Calculations on tetragonal ZrIr₂Co (space group P4/mmm) (biaxially strained by -2.4% in the (100) plane) with HSE06 yield a volume of 14.0 Å³/atom.
Calculations on trigonal BaHfTa₂O₈ (space group P-3m1) with CHGNet 0.3.0 (machine-learned potential) yield a volume of 18.6 Å³/atom.
With MACE-MPA-0 (machine-learned potential), we obtain for monoclinic Pd₃Cu₇ (space group C2/m) (under uniaxial strain of -2.4% in the [001] direction) a volume of 13.0 Å³/atom.
With r2SCAN, we obtain for triclinic CuGe₂O₅ (space group P-1) a volume of 10.3 Å³/atom.
Calculations on ScFeGe (space group I4/mmm) (spins alternating (001) planes) with PBEsol yield a volume of 15.7 Å³/atom.
Calculations on tetragonal ordered GaP₀.₄As₀.₂Sb₀.₄ (space group I-4m2) (biaxially strained by -2% in the (001) plane) with PET-MAD-S 1.6 (machine-learned potential) yield a volume of 23.5 Å³/atom.
With PBEsol, we obtain for ZnCN2 (space group R-3m) a volume of 10.5 Å³/atom. As measured, ZnCN2 (I-42d) has a volume of 13.16 Å³/atom (293 K, diffraction).
With PET-OMat-S (machine-learned potential), we obtain for tetragonal Co₂TiSi₂ (space group I4/mmm) a volume of 12.9 Å³/atom.
With PBEsol, we obtain for tetragonal TaCo₂Ni (space group I-4m2) a volume of 11.8 Å³/atom.
Calculations on orthorhombic ordered Hf₂.₅Zr₀.₅CP (space group Amm2) (biaxially strained by -1.5% in the (100) plane) with HSE06 yield a volume of 15.6 Å³/atom.
Calculations on orthorhombic Y₈C₂BiPb₃ (space group Amm2) (biaxially strained by -0.8% in the (001) plane) with PBEsol yield a volume of 25.4 Å³/atom.
Calculations on orthorhombic TiMo₂TaSi₄ (space group Pmm2) with SevenNet-0 (machine-learned potential) yield a volume of 15.4 Å³/atom.
With revTPSS, we obtain for AlTeS (space group P21/c) a volume of 22.7 Å³/atom.
With SG4, we obtain for tetragonal La₅YSe₄ (space group I4/m) a volume of 28.5 Å³/atom.
With PBEsol, we obtain for rhombohedral Ga₄Al₃SbAs₆ (space group R3m) a volume of 23.7 Å³/atom.
Calculations on rhombohedral BiGaCl₆ (space group R-3) with SevenNet-0 (machine-learned potential) yield a volume of 27.3 Å³/atom.